When rhombohedral Sc2TaWC4 [R-3m, no. 166] is calculated with DFT (r2SCAN), the net magnetization is 0.00 μB per atom.
When AuSn3Sb6 [R-3m] is calculated with DFT (r2SCAN), the width of the photon-energy interval showing hyperbolic behaviour is 0.00 eV, the metric chroma (C*) is 0.00, the L* colour parameter is 95, the a* is 0.00, the b* color value (+ yellow, − blue) is 0.00 and the minimum plasma frequency over polarization directions is 6.33 eV.
When orthorhombic Li4ZnAs2 [Pmn2_1, no. 31] is calculated with r2SCAN+rVV10, the average volume per atom is 15.4 A^3/atom.
When AgAlS2 [P-4m2] is calculated with DFT (r2SCAN), the average volume per atom is 21.2 A^3/atom. As measured, AgAlS2 (P3m1) has a volume of 18.14 Å³/atom (diffraction).
We ran hybrid DFT (HSE06) on high-temperature monoclinic BiPO4 and found that its computed energy gap is 5.23 eV. In the lab, BiPO4 (P21/m) shows an optical gap of 4.2 eV (from a Tauc plot for an indirect gap, at an unstated temperature, by diffuse reflectance, on a powder).
When ThCr2Si2-type SrCo2Si2 [I4/mmm] is calculated with DFT (PBEsol), the net magnetization is 0.00 μB per atom.
We ran DFT (r2SCAN) on trigonal Au2Sb4Te3 [P-3m1, no. 164] and found that its ⟨σ_abs⟩/V over the 700–1350 nm band for a small sphere in H₂O is 1.3 μm² per μm³ and its ⟨σ_abs⟩/V over the 400–700 nm band for a small sphere in H₂O is 5.6 μm² per μm³.
When orthorhombic PtSnS [Pca2_1, no. 29] is calculated with DFT (r2SCAN), the electron band mass is 0.24 m_0.
We ran optB86b-vdW on trigonal Ca4Bi2Te3Br2 [P-3m1, no. 164] and found that its net magnetization is 0.00 μB per atom.
We ran DFT (r2SCAN) on half-Heusler LiZnP and found that its ρ_calc is 3.69 g/cm³, its energy relative to competing phases is -132 meV per atom and its cohesion energy is 2.80 eV/atom.
We ran DFT (r2SCAN) on InSbF6 [R-3] and found that its static relative permittivity is 10.9.
We ran r2SCAN+rVV10 on hexagonal Y2SnC [P6_3/mmc, no. 194] and found that its width of the photon-energy interval showing hyperbolic behaviour is 0.57 eV, its metric chroma (C*) is 10, its L* colour parameter is 77, its a* is -3, its b* color value (+ yellow, − blue) is 9 and its minimum plasma frequency over polarization directions is 1.27 eV.
We ran r2SCAN, static, by perturbation theory on tetragonal LiGaTiS4 [I-4, no. 82] and found that its powder d_eff in the static limit is 34.35 pm/V and its maximum static SHG coefficient for parallel polarizations is 46.93 pm/V.
We ran PBEsol, quasi-harmonic to first order on zinc-blende GaAs [F-43m, no. 216] and found that its average linear thermal expansion coefficient at 300 K (PBEsol) is 6.3 ×10⁻⁶ K⁻¹, its mean linear CTE (300–1000 K, PBEsol) is 6.8 ×10⁻⁶ K⁻¹, its average Grüneisen parameter at 300 K (PBEsol) is 0.76 and its PBEsol temperature derivative of pressure at constant volume at 300 K is 1.29 MPa/K. In the lab, GaAs (F-43m) shows a linear thermal expansion coefficient of 5.73 10⁻⁶/K (300 K) and a Grüneisen parameter of 0.75 (high-temperature value, thermal expansion).
We ran r2SCAN+rVV10 on β-Ag2CdI4 [I-42m, no. 121] and found that its formation energy from the elements is -0.44 eV/atom.
When orthorhombic Y3Pd2Si3 [Cmcm, no. 63] is calculated with r2SCAN+rVV10, the average volume per atom is 19.4 A^3/atom.
When tetragonal Ta9O21(PO4) [I-4, no. 82] is calculated with DFT (r2SCAN) (remark: without LO-TO splitting), the highest Γ-point phonon frequency is 1094 cm⁻¹.
We ran PBEsol, for the best-conducting or the mean polarisation on Nb2CuC MAX phase (wavelength: 800, thickness: 10) (remark: above a zero of ε1 at 1.43 eV that is too damped to count) and found that its E_pl of the lowest plasmon mode (best-conducting or average polarization) is 17.45 eV.
When Li2CuP [P63/mmc] is calculated with DFT (r2SCAN), the average volume per atom is 13.4 A^3/atom. In experiments on it, the volume is 13.67 Å³/atom (150 K, diffraction).
When monoclinic LiGeClF2 [P2_1/m, no. 11] is calculated with r2SCAN+rVV10, the ρ_calc is 3.07 g/cm³, the energy relative to competing phases is 73 meV per atom and the cohesion energy is 3.96 eV/atom.
When Cs2ZrS2Cl2 [I4/mmm] is calculated with DFT (r2SCAN), the average volume per atom is 31.9 A^3/atom.
When monoclinic Sn3Se2Br2 [P2_1/m, no. 11] is calculated with DFT (r2SCAN), the computed energy gap is 1.65 eV.
We ran rev-vdW-DF2 on trigonal MoAsTe2 [P-3m1, no. 164] and found that its average volume per atom is 25.4 A^3/atom.
We ran DFT (r2SCAN) on Na2O2 [P-62m] and found that its ρ_calc is 2.67 g/cm³, its energy relative to competing phases is -83 meV per atom and its cohesion energy is 3.16 eV/atom. Measurements on it find a density of 2.6 g/cm³ (hexagonal).